Computed values

Compound  Space group  Case  Theory  Remark  Result  experiment
(1 1 0)-oriented rock-salt LaSe surface  Fm-3m  10.6 Å film  rev-vdW-DF2  -  vacuum work function 2.8 eV  -
(0 1 0)-oriented ordered Sc₀.₇₅Al₀.₂₅N surface  C2/m  7.7 Å film  optB88-vdW  -  computed direct band gap 0.619 eV  -
zinc-blende ZnS  -  -  B3LYP  -  computed electronic band gap 3.8 eV  band gap 3.7 eV (295 K, optical transmission)
BP  -  neutral point defect V_P in a sheet, 32-atom cell  GGA-PBE  -  vacuum work function 4.5 eV  -
(0 1 0)-oriented ordered Ta₀.₆Nb₀.₄C surface  Immm  8.9 Å film  GGA-PBEsol  -  computed electronic band gap 0.0 eV  -
GaAl₃SbAs₃  R3m  -  GFN1-xTB (tight binding)  -  bulk modulus 55 GPa  -
VTi₃Si₂C₂  P3m1  neutral point defect Vac_C (next to 6 Ti), 32-atom cell, from the pure elements  GGA-PBEsol  -  formation energy 2.7 eV  -
(0001)-oriented ReW₄ surface  R-3m  4.5 Å film  GGA-PBEsol  -  surface energy σ 4.0 J/m^2  -
(1 1 0)-oriented Al₂CuAg surface  P4mm  9.9 Å film  PBE+D3(BJ)  doubtful: it includes the strain energy of another functional's geometry  surface energy σ 1.5 J/m^2  -
(11-20)-oriented ordered InP₀.₅Sb₀.₅ surface  P3m1  4.4 Å film  GGA-PBEsol  -  electron affinity (EA) 3.7 eV  -
(11-20)-oriented AlGa₂NP₂ surface  P3m1  5.5 Å film  WC  -  VBM depth below vacuum 5.2 eV  -
ordered In₀.₅Ga₀.₅Te  P-6m2  point defect Cd_In, 1 in 8  PBE+D3(BJ)  -  ΔE_sub 0.3 eV  -
MgCdSn2O6  R3  neutral Mg vacancy, 40-atom cell, from the pure elements  PBE+D3  doubtful: it includes the strain energy of another functional's geometry  formation energy 9.2 eV  -
(1 0 0)-oriented Ni₂Pt surface  I4/mmm  6.6 Å film  DFT-LDA  doubtful: the cell's symmetry or starting geometry may have kept it from a lower structure  net magnetic moment μ 0.6 Bohr magnetons per atom  -
Cu₂SeBr  R3m  point defect S_Br, 1 in 7  PBE+D3(BJ)  doubtful: it includes the strain energy of another functional's geometry  ΔE_sub 0.2 eV  -
ZrN  P6₃/mmc  -  r²SCAN  -  ΔH_f -1.9 eV atom⁻¹  ZrN (cubic, Fm-3m): formation enthalpy -368.2 kJ/mol (298 K)
Ir2P  Fm-3m  (111) surface, 12.9 Å film  DFT-LDA  doubtful: it includes the strain energy of another functional's geometry  surface energy σ 2.4 J/m^2  -
ScInTe₃  Cm  -  PBE+D3(BJ)  -  ΔH_f -0.7 eV atom⁻¹  -
(10-10)-oriented ZnCo surface  P6₃/mmc  6.8 Å film  WC  doubtful: it includes the strain energy of another functional's geometry  surface energy σ 1.8 J/m^2  -
MoTaS₄  P-6m2  point defect W_Mo, under +1% of biaxial strain in the (0001) plane, 1 in 4  PET-OMat-S (machine-learned potential)  doubtful: it includes the strain energy of another functional's geometry  ΔE_sub 0.2 eV  -
Al₃Y₂As₂  -  (001)-cut slab, about 14 Å thick (on the ordered crystal's own axes), with Sb for the outermost As  PW91  -  density of electronic states g(E) within roughly 0.2 eV on either side of the Fermi level 0.321 states/eV per atom  -
ordered ZrS₁.₅Se₀.₅  P3m1  neutral point defect Se_S (site 1 of 3), 24-atom cell, from the pure elements  SevenNet-0+D3(BJ) (machine-learned potential)  -  formation energy 0.5 eV  -
Al2AsSb  P-4m2  (100) surface, 19.1 Å film  GGA-PBE  -  avg. NN distance r_NN 2.558 angstrom; extent of the slab's atomic coordinates along the surface normal 17.75 angstrom; shortest interatomic contact 2.445 angstrom  -
1T-TaS₂  -  2D form, 2 layers  DFT-LDA  -  density of electronic states g(E) within roughly 0.2 eV on either side of the Fermi level 0.478 states/eV per atom  -
beta-Ge₃N₄  P6₃/m  -  GGA-PBE  -  cell parameter a 8.127 angstrom; c lattice constant 3.113 angstrom; mass density 5.108 g/cm3; avg. NN distance r_NN 1.853 angstrom; Ge–neighbour distance averaged over the 4 closest atoms 1.857 angstrom  a = 8.028, c = 3.077 Å (β); Ge3N4 (rhombohedral, R-3): density 5.29 g/cm³ (X-ray)
MgZn7O8  P3m1  F substituting for O (site 7 of 8), 1 in 24  GGA-PBEsol  -  cell parameter a 3.249 angstrom; c lattice constant 20.91 angstrom; mean distance between the dopant and its 4 nearest neighbours 2.172 angstrom; relative variation of the volume per atom 1.325 %  -
GeSi2N4  P21/m  (010) surface, 7.4 Å film  PBE+D3(BJ)  -  electron affinity (EA) 4.7 eV  -
TiB  Pnma  point defect Nb_Ti, 1 in 16  r²SCAN  -  ΔE_sub 0.0 eV  -
TaAlMgSrO₆  F-43m  -  GGA-PBE  -  electron effective mass 0.37 m_0  -
(0 0 1)-oriented Cu₂NiCo₂ surface  Immm  12.4 Å film  r²SCAN  -  vacuum work function 4.2 eV  -
HfVO4  Cmmm  (100) surface, 6.5 Å film  GGA-PBEsol  -  avg. NN distance r_NN 1.872 angstrom; extent of the slab's atomic coordinates along the surface normal 6.311 angstrom; shortest interatomic contact 1.715 angstrom  -
zinc-blende CdTe  F-43m  (110) surface, 7.0 Å film  GGA-PBEsol  -  VBM depth below vacuum 5.2 eV  ionisation energy 5.78 eV ((110) face)